First-principles data

At the r2SCAN+rVV10 level, D022 VNi₃ shows a volume of 11 A^3/atom. Experimentally, it has a volume of 11.31 Å³/atom (diffraction).

At the PET-MAD-S 1.6 (machine-learned potential) level, TaNb₂C₂ (space group C2/m) shows a volume of 13 A^3/atom.

According to HSE06 hybrid DFT, CuAl2-type Zr₂Ni has a volume of 18 A^3/atom. In experiments on it, the volume is 18.47 Å³/atom (diffraction).

At the DFT (PBEsol) level, SnSi₃Ge₆ (space group Cm) shows a volume of 23 A^3/atom.

According to MACE-MPA-0 (machine-learned potential), SrCa (space group R3̄m) has a volume of 48 A^3/atom.

At the PBEsol+U level, CdPb₃Se₃Te (space group R3m) shows a volume of 31 A^3/atom.

According to DFT (PBEsol), yttrium monoxide (space group P6₃/mmc) has a volume of 14 A^3/atom.

At the MACE-MPA-0 (machine-learned potential) level, TaSiP (space group P4/nmm) shows a volume of 15 A^3/atom.

According to DFT (PBEsol), CaLaAl₂Si₂ (space group C2/m) has a volume of 22 A^3/atom.

According to r2SCAN meta-GGA, ScGe₂NbO₈ (space group I4̄) has a volume of 10 A^3/atom.

According to r2SCANh, LiBS2 (space group I-42d) has a volume of 15 A^3/atom.

At the BLYP level, Ag₃PSe₄ (space group P4̄3m) shows a volume of 28 A^3/atom.